Computed values

crystal, system, functional, remark, result, lab value
monoclinic (P21/c) Hf0.5Zr0.5O2 with Ce on 6.25% of the cation sites, "clamped to the polar phase's (001) plane at -3% biaxial strain, in its own lowest orientation, one quasi-random Hf15Zr15Ce2O64 cell", GGA-PBEsol, not checked against measurements, shortest edge of the pseudocubic cell 4.909 Å; middle edge of the pseudocubic cell 5.103 Å; longest edge of the pseudocubic cell 5.439 Å, -
gas-phase dissociative electron attachment e⁻ + SiHMeCl → SiHCl⁻ + CH3, -, CCSD(T)//ωB97X-D3(BJ), not checked against measurements, thermochemical threshold energy at 0 K 1.28 eV, -
bare Ru(0001), "C atom (in C13H17HfO; bonded to 3 C and Hf; one of 2 alike) of reacted Hf(MeCp)2Me(OMe) (split into C13H17HfO (on Ru) and CH3 (on Ru)), coverage 0.63 per nm²", RPBE ΔSCF on r2SCAN+rVV10 geometries, "its lab check passed, but had no case like this; other products may be lower", "core-level C 1s binding energy (from the Fermi level, calibrated to one measured line) 284.68 eV", -
L21 Ni2ScSn, -, GGA-PBEsol, -, lattice constant a 6.175 Å, a = 6.228 Å (diffraction)